When a two-dimensional crystal of TaS₂ (+0.8% biaxial strain in its plane) is calculated with r²SCAN, the density of states N(E) averaged over approximately EF ± 0.2 eV is 0.753 states/eV per atom, the strain energy per atom is 1.961 meV/atom and the average in-plane stress (tensile positive) is 1.335 N/m.

When β1-V₂H (-1.5% biaxial strain in the (001) plane) is calculated with AM05, the density of states N(E) averaged over approximately EF ± 0.2 eV is 0.736 states/eV per atom and the average vF is 3.385 10⁵ m/s.

When Mn₃Ni₃AsP₂ [P6̄, hexagonal] (+2.4% biaxial strain in the (0001) plane) is calculated with rev-vdW-DF2, the density of states N(E) averaged over approximately EF ± 0.2 eV is 0.704 states/eV per atom, the spin polarization around the Fermi energy is -66.23 % and the highest spin moment of any atom is 2.316 μ_B.

We ran WC on B2 CoGa [Pm-3m] (+1.6% uniaxial strain along [111], other dimensions held) and found that its density of states N(E) averaged over approximately EF ± 0.2 eV is 0.645 states/eV per atom and its average vF is 2.473 10⁵ m/s.

When ZnGd [Pm-3m] is calculated with GGA-PBEsol, the density of states N(E) averaged over approximately EF ± 0.2 eV is 0.884 states/eV per atom, the average vF is 3.601 10⁵ m/s, the spin polarization around the Fermi energy is 12.82 % and the highest spin moment of any atom is 7.173 μ_B.

We ran MS2 on BaRh₂B₂ [I4/mmm, tetragonal] and found that its density of states N(E) averaged over approximately EF ± 0.2 eV is 0.233 states/eV per atom.

We ran LDA on Ti₂Nb₂CN₃ [Pmmm, orthorhombic] (+2% biaxial strain in the (100) plane) (remark: doubtful: the k-mesh, or the interpolation on it, may be too coarse) and found that its density of states N(E) averaged over approximately EF ± 0.2 eV is 0.405 states/eV per atom.

We ran LDA on TaNbO₄ [Cmmm, orthorhombic] (at 12 GPa) and found that its density of states N(E) averaged over approximately EF ± 0.2 eV is 0.449 states/eV per atom.

When rock-salt HfN [Fm-3m] is calculated with GGA-PBE, the density of states N(E) averaged over approximately EF ± 0.2 eV is 0.311 states/eV per atom, the average vF is 10.71 10⁵ m/s, the free-carrier plasma energy averaged over all directions is 9.149 eV and the (ρλ)_avg over directions is 6.613 10⁻¹⁶ Ω m². As measured, HfN (Fm-3m) has a plasma energy of 7.3 eV (film, 295 K, Drude-Lorentz fit to published optical spectra).

We ran GGA-PBEsol on TiTaB2 [R-3m] and found that its density of states N(E) averaged over approximately EF ± 0.2 eV is 0.354 states/eV per atom and its average vF is 6.727 10⁵ m/s.

When GeTe [P-6m2] is calculated with GGA-PBE, the density of states N(E) averaged over approximately EF ± 0.2 eV is 0.421 states/eV per atom and the average vF is 7.281 10⁵ m/s.

We ran WC on YZrPt₄ [F4̄3m, cubic] (at 15 GPa) and found that its density of states N(E) averaged over approximately EF ± 0.2 eV is 0.571 states/eV per atom.